Compound & Symmetry & Theory & Atomic volume [Å³ per atom] & experiment \\
\hline
Tm$_2$Mo$_2$C$_3$ & C2/m, monoclinic & r2SCAN meta-GGA & 14.3 & - \\
Na$_2$SiS$_3$ & Cmc2$_1$, orthorhombic & r²SCAN+rVV10 & 23.5 & - \\
Li$_2$GeO$_3$ & Cmc2$_1$, orthorhombic & r2SCAN meta-GGA & 10.6 & volume = 10.66 Å³/atom (diffraction) \\
LiSr$_4$N$_2$I$_3$ & R$\bar{3}$m, rhombohedral & r²SCAN+rVV10 & 26.4 & - \\
Zr$_2$Sn$_2$C & P6$_3$/mmc, hexagonal & r2SCAN meta-GGA & 19.8 & - \\
CsPd$_2$Si$_2$ & I4/mmm, tetragonal & DFT (PBE) & 25.7 & - \\
ReAlSi & Fdd2, orthorhombic & r2SCAN meta-GGA & 13.4 & - \\
Li$_4$Pt$_3$ & P6/mmm, hexagonal & DFT (PBE) & 15.8 & - \\